DFT results

- Ca3CoIrO6 (R-3c): r2SCAN K0 133 GPa
- TaN (P-62m): r2SCAN K0 327 GPa; vs expt.: bulk modulus 288 GPa (powder, synchrotron X-ray diffraction in a diamond anvil cell)
- intermetallic BaZn (Pm-3m): r2SCAN K0 23 GPa
- TaCo2Al5 (I4/mmm): r2SCAN K0 162 GPa
- barium platinum phosphide Ba8Pt3P (R-3m): r2SCAN+rVV10 K0 16 GPa
- Ti2GeSi3 (Amm2): r2SCAN K0 130 GPa
- 6H-Ba3SrTa2O9: r2SCAN K0 92 GPa
- BaCu2Sn2 (C2/m): r2SCAN+rVV10 K0 49 GPa